Computed values

Within a calculation of effective masses (r2SCAN on HSE06's structure, without spin-orbit coupling), BaPoO3 (R3c) is found to have a smallest principal effective mass of holes of 1.07 m0, a hole effective mass in the heaviest direction of 1.25 m0, an energy separation between the highest and second-highest valence bands at the VBM k-point of 1.12 eV, a smallest vertical gap to the next band up among states near the conduction band edge of 0.00 eV and a minimum energy spacing between the highest and second-highest valence bands near the band edge of 0.98 eV.
Within r²SCAN, Al3 C1 Y1 (#63) is found to have a volume per atom of 17.2 Å³ per atom.
Within r²SCAN, Cs2Li2HfTe4 (C2/m) is found to have a magnetic moment per atom of 0.00 μB per atom.
Na2 O3 Ti1 (#15) was studied in evGW0 from r2SCAN, where its lowest direct quasiparticle bandgap at the evGW₀ level equals 6.89 eV.
CoO2H (R-3m) was studied in r2SCAN+U, where its highest zone-centre vibrational wavenumber excluding the longitudinal-optical (LO) shift equals 1354 cm^-1.
antimony thiophosphate (#20) was studied in HSE06+D3, where its volume per atom equals 24.1 Å³ per atom. Experiment gives SbPS4 (P-1) a volume of 25.58 Å³/atom (293 K, diffraction).
B1 K2 Li1 P2 (#71) was studied in r2SCAN+rVV10, where its calculated E_gap equals 0.92 eV.
2H-plumbous iodide was studied in DD-r2SCANH with spin-orbit coupling, where its E_g^dir − E_g (DD-r2SCANH) equals 0.00 eV.
rubidium hexafluorohafnate(IV) (#164) was studied in r2SCAN, of the electrons alone, where its refractive index equals 1.460 and its refractive index anisotropy (Δn) equals 0.016.
Within LDA, NaAlSnS4 (I-4) is found to have a volume per atom of 23.7 Å³ per atom.
Li4 O3 (#187) was studied in r²SCAN, where its magnetic moment per atom equals 0.00 μB per atom.
cinnabar-type mercury(II) selenide (#154) was studied in r2SCAN+D4, where its volume per atom equals 26.7 Å³ per atom. When HgSe (F-43m) is measured, the volume is 28.07 Å³/atom (diffraction).
N3 P1 Ti1 (#38) (temperature: 300) was studied in Boltzmann equation in PET-MAD, on a structure that the potential relaxed and DFT didn't, where its MLIP-BTE ⟨κ_lat⟩ at room temperature equals 23.53 W m⁻¹ K⁻¹, its largest principal value of the lattice thermal conductivity tensor at room temperature (machine learning interatomic potential, phonon BTE) equals 33.52 W m⁻¹ K⁻¹, its Boltzmann-transport lattice thermal conductivity κ_l along the poorest-conducting direction at room temperature from a machine-learned force field equals 13.45 W m⁻¹ K⁻¹, its max/min LTC anisotropy at room temperature (MLIP-BTE) equals 2.49, its κ_L,avg (300 K, isotopically pure, BTE, MLIP) equals 23.72 W m⁻¹ K⁻¹ and its average phonon broadening relative to mode frequency at room temperature from the BTE with a machine-learning force field equals 1.3 %.
Within Boltzmann equation in PET-MAD, on a structure that the potential relaxed and DFT didn't, Li2PdF4 (C2/m) (temperature: 300) is found to have a κ_C/(κ_P + κ_C) at room temperature (phonon BTE, ML potential) of 14 %, a 4ph share of the total scattering rate of heat-carrying phonons at room temperature (phonon BTE with an ML potential) of 23 % and a MLIP-BTE mean free path Λ_50 at 50% thermal conductivity accumulation at room temperature of 2.8 nm.
LuMgPdPt (F-43m) was studied in r²SCAN, where its volumetric mass density equals 11.59 g/cm^3, its energy relative to competing phases equals 45 meV atom⁻¹, its cohesive energy equals 4.96 eV per atom and its density of states at the Fermi level equals 0.49 per eV per atom.
Within G0W0 with spin-orbit coupling, As1 Ga3 O12 P2 (#82) is found to have a calculated E_gap of 7.95 eV.
tetragonal strontium tungsten oxide was studied in r²SCAN, where its volumetric mass density equals 6.33 g/cm^3, its energy relative to competing phases equals -122 meV atom⁻¹ and its cohesive energy equals 6.41 eV per atom. Experiment gives it a density of 6.354 g/cm³ (scheelite).
BePO2N (Cc) was studied in r2SCAN+rVV10, where its magnetic moment per atom equals 0.00 μB per atom.
Within r²SCAN, As2 Co2 Rb1 (#139) is found to have a volumetric mass density of 5.80 g/cm^3, an energy relative to competing phases of -50 meV atom⁻¹, a cohesive energy of 3.55 eV per atom and a density of states at the Fermi level of 0.36 per eV per atom.
Within r²SCAN, Mn3 N1 Ru1 (#221) is found to have an RMS Fermi velocity v_F,rms of 2.72 10⁵ m/s.
wurtzite-derived magnesium germanium nitride was studied in r²SCAN, where its hole effective mass in the heaviest direction equals 3.56 m0, its energy separation between the highest and second-highest valence bands at the VBM k-point equals 0.09 eV, its smallest vertical gap to the next band up among states near the conduction band edge equals 2.28 eV and its minimum energy spacing between the highest and second-highest valence bands near the band edge equals 0.00 eV.
calcite-type aluminium orthoborate was studied in HSE, where its calculated E_gap equals 7.97 eV.
Within r2SCAN+rVV10, In2 Sc1 Se2 (#166) is found to have a volumetric mass density of 5.62 g/cm^3, a cohesive energy of 3.99 eV per atom and a density of states at the Fermi level of 0.198 per eV per atom.
Within r²SCAN, La2 Mg1 O6 Zr1 (#148) is found to have a volume per atom of 13.2 Å³ per atom.
Within HSE, Ag2 Li1 O4 V1 (#121) is found to have a calculated smallest direct gap of 3.18 eV.
Within a calculation of effective masses (r2SCAN on HSE06's structure, without spin-orbit coupling), TlGa3O6 (Cm) is found to have a direction-averaged hole mass of 3.90 m0, a m*_DOS,e of 0.22 m0, a lightest principal electron mass of 0.21 m0, a m*_e along the heaviest axis of 0.24 m0, an energy of the next band above the CBM at the same k-point, relative to the CBM of 3.74 eV and a hole density-of-states effective mass of 10.05 m0.
Within optB86b-vdW, Cl4 K2 Mg1 (#139) is found to have a magnetic moment per atom of 0.00 μB per atom.
Cs4(N3)3Br (Im-3) (start: r²SCAN) was studied in GW (G₀W₀@r2SCAN), where its calculated E_gap equals 6.40 eV.
Within phonons alone in r2SCAN, at 300 K, Be2 Ni1 Pd1 (#123) is found to have an electron MFP at room temperature from r²SCAN of 18.6 nm.
B2 Ba1 C2 (#140) (start: HSE06) was studied in GW (G₀W₀@HSE06), where its calculated E_gap equals 0.67 eV.
Mo2 Se6 W1 (#156) was studied in HSE, where its calculated E_gap equals 1.45 eV.
H3 Ru1 Y1 (#221) was studied in r²SCAN, where its magnetic moment per atom equals 0.00 μB per atom.